{"formula": "3R-AgNiO2", "sg": "R-3m", "case": "[11-20] axis strained uniaxially by -1.6%", "xc": "PBE", "volume per atom [Å³ per atom]": 11.7, "measured": "unstrained AgNiO2 (R-3m): volume 11.45 Å³/atom (diffraction)"}
{"formula": "SSe3Sn2", "sg": "P3m1", "xc": "LDA", "remark": "doubtful: it relaxed to a cell whose proportions differ from the given one's by over 8%", "volume per atom [Å³ per atom]": 23.6}
{"formula": "CaO6PbTi2", "sg": "Pmm2", "xc": "AM05+U", "remark": "doubtful: it relaxed to a cell whose proportions differ from the given one's by over 8%", "volume per atom [Å³ per atom]": 12.2}
{"formula": "Cd2SSe", "sg": "P3m1", "case": "+3% equibiaxial strain in (11-20)", "xc": "PBEsol", "volume per atom [Å³ per atom]": 27.2}
{"formula": "O5SbTa", "sg": "Amm2", "xc": "PBE", "volume per atom [Å³ per atom]": 14.4}
{"formula": "BFe", "sg": "Pnma", "case": "[001] axis strained uniaxially by -0.5%", "xc": "PBEsol", "volume per atom [Å³ per atom]": 7.7, "measured": "unstrained BFe (Pnma): volume 8.23 Å³/atom (300 K, diffraction)"}
{"formula": "TiW3", "sg": "C2/m", "xc": "r2SCAN", "volume per atom [Å³ per atom]": 15.9}
{"formula": "O5SnW", "sg": "I4mm", "case": "at 10 GPa", "xc": "vdW-DF-cx", "volume per atom [Å³ per atom]": 16.7}
{"formula": "AlB2N2P", "sg": "P3m1", "xc": "PBE", "volume per atom [Å³ per atom]": 9.7}
{"formula": "O6Pb2TiZr", "sg": "P4mm", "xc": "MACE-MPA-0 (machine-learned potential)", "volume per atom [Å³ per atom]": 14.7}
{"formula": "Ag2NiPd", "sg": "Pmmm", "xc": "EAM (force field)", "volume per atom [Å³ per atom]": 15.1}
{"formula": "CGeSi2", "sg": "P3m1", "xc": "LDA", "volume per atom [Å³ per atom]": 14.6}
{"formula": "AlGa2InO6", "sg": "R3", "case": "[1-100] axis strained uniaxially by +3%", "xc": "MACE-MPA-0 (machine-learned potential)", "volume per atom [Å³ per atom]": 10.5}
{"formula": "Pb8S7Se", "sg": "P2/m", "case": "-0.75% equibiaxial strain in (001)", "xc": "r2SCAN", "volume per atom [Å³ per atom]": 26.8}
{"formula": "Al2NP", "sg": "P-4m2", "xc": "PBE", "volume per atom [Å³ per atom]": 15.0}
{"formula": "GeO4Si", "sg": "Cmmm", "xc": "rigid-ion Morse (force field)", "volume per atom [Å³ per atom]": 8.9}
{"formula": "PbHfO3", "sg": "Amm2", "case": "+1.2% biaxial strain in the (100) plane", "xc": "r2SCAN", "volume per atom [Å³ per atom]": 14.4, "measured": "unstrained PbHfO3 (Pbam): volume 14.10 Å³/atom (100 K, diffraction)"}
{"formula": "B20 RuGe", "sg": "P213", "case": "at 2 GPa", "xc": "SCAN", "volume per atom [Å³ per atom]": 13.9}
{"formula": "Fe3Pd", "sg": "P-3m1", "xc": "EAM (force field)", "volume per atom [Å³ per atom]": 12.8, "measured": "Fe3Pd (Pm-3m): volume 13.91 Å³/atom (diffraction)"}
{"formula": "θ-Al2O3", "sg": "C2/m", "xc": "rigid-ion Morse (force field)", "volume per atom [Å³ per atom]": 8.9, "measured": "volume 9.37 Å³/atom (diffraction)"}
{"formula": "GePt8Si7", "sg": "Pm", "case": "-1.2% equibiaxial strain in (001)", "xc": "SevenNet-0 (machine-learned potential)", "volume per atom [Å³ per atom]": 15.6}
{"formula": "AgAuCu2Sn2", "sg": "I4mm", "xc": "PBE", "volume per atom [Å³ per atom]": 18.9}
{"formula": "BaNb2O6Sn", "sg": "P4/mmm", "case": "at 10 GPa", "xc": "r2SCAN", "volume per atom [Å³ per atom]": 12.9}
{"formula": "AlCuMo3Nb3", "sg": "Pmm2", "xc": "PET-OMat-S (machine-learned potential)", "volume per atom [Å³ per atom]": 16.2}
{"formula": "CaMgAsI", "sg": "Pmm2", "xc": "PBEsol", "volume per atom [Å³ per atom]": 35.7}
{"formula": "As2NaSn2", "sg": "R-3m", "case": "+0.75% equibiaxial strain in (0001)", "xc": "PET-OMAD-S (machine-learned potential)", "volume per atom [Å³ per atom]": 25.8, "measured": "unstrained As2NaSn2 (R-3m): volume 25.55 Å³/atom (diffraction)"}
{"formula": "Co4NiSi10", "sg": "I4/mmm", "xc": "PBE", "volume per atom [Å³ per atom]": 12.9}
{"formula": "grattarolaite (Fe3O7P)", "case": "-2.25% equibiaxial strain in (0001)", "xc": "r2SCAN", "remark": "not the ground state", "volume per atom [Å³ per atom]": 11.5, "measured": "unstrained Fe3O7P (R3m): volume 11.54 Å³/atom (diffraction)"}
{"formula": "BrCdHgP", "sg": "Pmm2", "case": "[010] axis strained uniaxially by +1.5%", "xc": "MACE-MPA-0 (machine-learned potential)", "volume per atom [Å³ per atom]": 31.1}
{"formula": "Ba2YInSe5", "sg": "Cmc21", "xc": "r2SCAN", "volume per atom [Å³ per atom]": 30.4, "measured": "volume 29.37 Å³/atom (153 K, diffraction)"}
{"formula": "CoFe2Ni", "sg": "P4/mmm", "xc": "MEAM (force field)", "volume per atom [Å³ per atom]": 11.6}
{"formula": "GeSiTaTi", "sg": "Pmmm", "case": "-3% equibiaxial strain in (001)", "xc": "PBEsol", "volume per atom [Å³ per atom]": 15.1}